## BiTaF8 (space group Cmmm)
PBE+D3(BJ) results
cell volume per atom: 13.9 A^3/atom

## FeNi2TeO6 (space group R3), -2% biaxial strain in the (0001) plane
GGA-PBE results
remark: not the ground state
cell parameter a: 5.124 Å
length of lattice vector c: 14.21 Å
mass density: 6.117 g/cc
mean nearest-neighbour (NN) spacing: 1.991 Å
minimum first-shell coordination distance d_min of Fe: 1.961 Å
longest Fe–neighbour distance in the first coordination sphere: 2.216 Å

## tantalum tungsten carbide TaWC2 (space group P4/mmm), lattice parameters set to TaNbC2 values
GGA-PBE results
θD^el: 529.1 K

## HfZr (space group P-6m2)
LDA results
cell volume per atom: 21.3 A^3/atom

## GaBNAs (space group P3m1)
MACE-MPA-0 (machine-learned potential) results
lowest optical phonon frequency at Γ (imaginary shown as negative): 102.2 1/cm

## ordered Pt2Ge0.25Si0.75 (space group Pm)
PET-OMat-S (machine-learned potential) results
formation energy per atom: -0.56 eV per atom

## Ge3Si (space group P3m1)
LAK results
calculated Eg (direct): 0.763 eV

## MnPS3 (space group C2/m), +1.6% biaxial strain in the (001) plane
rev-vdW-DF2 results
cell parameter a: 6.089 Å
cell parameter along the b axis: 10.56 Å
length of lattice vector c: 6.661 Å
mass density: 2.959 g/cc
mean nearest-neighbour (NN) spacing: 2.160 Å
minimum first-shell coordination distance d_min of P: 2.052 Å
expt.: MnPS3 (C2/m): a = 6.077, b = 10.524, c = 6.796 Å (on the paper's own axes)

## ZrWCu6 intermetallic (space group Pmm2)
LDA results
calculated band gap Eg: 0.00 eV

## Y2Mn6Fe11 intermetallic (space group R-3m)
GGA-PBE results
highest spin magnetic moment among all atomic sites: 2.210 Bohr magnetons

## Al2B2N3As (space group P-6m2)
rev-vdW-DF2 results
me*: 0.16 m0

## ordered Hg0.5Zn0.5S (space group P3m1)
GGA-PBE results
elastic modulus C13: 39.65 GPa
elastic modulus C33: 115.0 GPa
elastic modulus C44: 19.30 GPa

## vanadium tungsten nitride VWN2 (space group Pmm2), -1.6% strain applied along the [001] axis
PET-OMat-S (machine-learned potential) results
E(ε) − E(0): 4.279 meV per atom
uniaxial stress σ (positive in tension): -8.929 GPa

## cubic aluminum nitride (space group F-43m), (110) biaxial strain, ε = -1.6%
PET-OMAD-S (machine-learned potential) results
cell volume per atom: 10.3 A^3/atom
expt.: unstrained AlN (P63mc): volume = 10.43 Å³/atom (diffraction)

## rock-salt NbC (space group Fm-3m)
GGA-PBE results
K0: 303 GPa
expt.: bulk modulus = 320 GPa (298 K, isothermal)

## Ta2NbN3 (space group P-62m), -1% biaxial strain in the (0001) plane
GGA-PBE results
lattice strain Δd/d0 of the (0001) planes: 0.359 %

## GaTe, sheet, +1.6% biaxial strain in its plane
GGA-PBE results
remark: without LO-TO splitting
highest phonon wavenumber at q = 0 (without LO–TO splitting): 271 1/cm

## MgSnO2 (space group P21/m), -1% uniaxial strain along [010]
LAK results
me*: 0.66 m0

## cobalt nickel silicide CoNi4Si10 (space group Immm)
GGA-PBE results
formation energy per atom: -0.35 eV per atom

## ordered Hf0.5Zr0.5O2 (space group R-3m)
optB86b-vdW results
orientationally averaged effective hole mass (harmonic average): 0.719 m0

## barium manganese germanide BaMnGe (space group P4/nmm), (001) biaxial strain, ε = -2.4%
r²SCAN results
magnetic moment: 0.00 μ_B/atom

## HfNbAl6 intermetallic (space group C2/m)
GGA-PBEsol results
formation energy per atom: -0.41 eV per atom

## scandium bismuth oxide ScBiO3 (space group Cc)
r2SCAN+rVV10 results
remark: doubtful: it includes the strain energy of another functional's geometry
formation energy per atom: -2.65 eV per atom

## GaAl6As6Bi (space group R3m)
MACE-MPA-0 (machine-learned potential) results
G_VRH: 29.47 GPa
E_VRH: 77.66 GPa
elastic modulus C11: 118.2 GPa
elastic modulus C12: 51.72 GPa
elastic modulus C13: 43.53 GPa
elastic modulus C33: 125.1 GPa